Formula  Symmetry  Case  Method  Remark  Result  lab value
Al2O3  P3121  (0001) surface, 8.3 Å film  PBEsol  -  electron affinity χ 3.50 eV  Al2O3 (amorphous): electron affinity 3 eV
beta-quartz GeO2  P6222  -  MS2  -  theoretical band gap 3.58 eV  GeO2 (rutile, P42/mnm): band gap 4.6 eV (single crystal, spectroscopic ellipsometry)
Ga2Al2SbAs3  R3m  (11-20) surface, 8.3 Å film  LDA  -  ionization potential (IP) 5.10 eV  -
monoclinic ordered AgAsS$_{1.5}$Te$_{0.5}$Se  Cm  -  r²SCAN  doubtful: it includes the strain energy of another functional's geometry  excess enthalpy over a mechanical mixture of Cm Ag$_{2}$As$_{2}$S$_{3}$Te$_{3}$ and Cm Ag$_{2}$As$_{2}$S$_{3}$Se$_{3}$ 2.420 meV per atom  -